First-principles data

## hexagonal Na₆NBi (space group P-6m2, no. 187)
PET-MAD-S 1.6 (machine-learned potential) results
remark: without LO-TO splitting
top optical phonon: 281 cm-1

## 3R-tungsten disulfide (space group R3m, no. 160)
r²SCANh results
theoretical smallest direct gap: 2.516 eV
measured: smallest direct gap = 2.06 eV (3R, 77 K, A exciton transition energy, exciton binding not added)

## wurtzite aluminum arsenide
DFT (PBEsol) results
theoretical band gap: 1.6 eV
measured: AlAs (zinc blende, F-43m): band gap = 2.2 eV (300 K)

## hexagonal barium disilicide (BaSi₂) (space group P6/mmm, no. 191)
DFT (PBE) results
bulk modulus: 48 GPa
measured: BaSi2 (Pnma): bulk modulus = 27.94 GPa (powder, high-pressure X-ray diffraction)

## Pt2GeSi (space group P21/m), -1.5% biaxial strain in the (010) plane
DFT (PBEsol) results
density of states within about 0.2 eV of the Fermi level: 0.243 states/eV per atom
energy relative to the unstrained cell: 5.073 meV/atom
mean in-plane stress, positive in tension: -3.169 GPa

## orthorhombic Zn₂CdS₃ (space group Cmc2₁, no. 36)
HSE06@PBE results
theoretical smallest direct gap: 2.842 eV

## ZrCoSb (space group F-43m), on the lattice of ZrCoBi
DFT-LDA results
lowest optical phonon at the zone centre (negative if imaginary): 192.6 cm⁻¹

## orthorhombic TiCr₂NbO₈ (space group Cmmm, no. 65), on the lattice of TiRu2NbO8
r2SCAN meta-GGA results
density of states within about 0.4 eV of the Fermi level: 0.219 states/eV per atom
spin polarisation near the Fermi level: 99.99 %
largest spin moment on one atom: 2.159 μB